At the MACE-MPA-0 (machine-learned potential) level, ScSi2NbO8 (I-4m2) (remark: without LO-TO splitting) shows a maximum zone-center phonon frequency (no LO-TO splitting) of 977 cm^-1. At the GGA-PBEsol level, Sc2Ti2O7 (Fd-3m, No. 227) (remark: without LO-TO splitting) shows a maximum zone-center phonon frequency (no LO-TO splitting) of 817 cm^-1. At the CHGNet 0.3.0 (machine-learned potential) level, Ga3PAs2 (I-4m2, No. 119) (remark: without LO-TO splitting) shows a maximum zone-center phonon frequency (no LO-TO splitting) of 226 cm^-1. According to MACE-MPA-0 (machine-learned potential), EuSiSb2 (P3m1) (remark: without LO-TO splitting) has a maximum zone-center phonon frequency (no LO-TO splitting) of 321 cm^-1. At the PBE+D3(BJ) level, Zr2I3Br3 (Pm, No. 6) (remark: without LO-TO splitting) shows a maximum zone-center phonon frequency (no LO-TO splitting) of 237 cm^-1. According to PET-OMat-S (machine-learned potential), Ti3Ta2Cu5 (P3m1) (remark: without LO-TO splitting) has a maximum zone-center phonon frequency (no LO-TO splitting) of 250 cm^-1. According to SevenNet-l3i5 (machine-learned potential), Ge2ZrNbO6 (P4/mmm, No. 123) (remark: without LO-TO splitting) has a maximum zone-center phonon frequency (no LO-TO splitting) of 742 cm^-1. At the LDA+U level, cubic perovskite RbMgF3 (remark: without LO-TO splitting) shows a maximum zone-center phonon frequency (no LO-TO splitting) of 455 cm^-1. At the PET-MAD-S 1.6+D3(BJ) (machine-learned potential) level, BiSb3SeTe5 (R3m, No. 160) (remark: without LO-TO splitting) shows a maximum zone-center phonon frequency (no LO-TO splitting) of 187 cm^-1. According to rev-vdW-DF2, LiCl (I4/mmm, No. 139) (remark: without LO-TO splitting) has a maximum zone-center phonon frequency (no LO-TO splitting) of 274 cm^-1. In the lab, LiCl (Fm-3m) shows a highest zone-centre phonon of 201 cm⁻¹ (film, far-infrared transmission). According to PET-MAD-S 1.6 (machine-learned potential), BaAl4 (I4/mmm) (remark: without LO-TO splitting) has a maximum zone-center phonon frequency (no LO-TO splitting) of 311 cm^-1. According to SevenNet-l3i5 (machine-learned potential), Sc2PbSnO6 (Pmm2, No. 25) (remark: without LO-TO splitting) has a maximum zone-center phonon frequency (no LO-TO splitting) of 612 cm^-1. At the SevenNet-l3i5 (machine-learned potential) level, NaZnCO3F (P-6m2) (remark: without LO-TO splitting) shows a maximum zone-center phonon frequency (no LO-TO splitting) of 1435 cm^-1. At the rev-vdW-DF2 level, wurtzite CdSe (P6_3mc, No. 186) (+2% uniaxial strain along [0001], other dimensions held) (remark: without LO-TO splitting) shows a maximum zone-center phonon frequency (no LO-TO splitting) of 169 cm^-1. At the GGA-PBE level, MgZnPI (P3m1, No. 156) (+1.6% biaxial strain in the (0001) plane) (remark: without LO-TO splitting) shows a maximum zone-center phonon frequency (no LO-TO splitting) of 350 cm^-1. According to r2SCAN meta-GGA, normal spinel Mg2SnO4 (Fd-3m, No. 227) (remark: without LO-TO splitting) has a maximum zone-center phonon frequency (no LO-TO splitting) of 725 cm^-1.